Calculated properties

At the r2SCAN+U level, FeO [C2/c] shows a volume per atom of 10.3 Å³ per atom. When FeO (R-3m) is measured, the volume is 10.04 Å³/atom (12 K, diffraction).
At the r²SCAN level, MnFeB2 [Pmc21] shows a volume per atom of 8.3 Å³ per atom.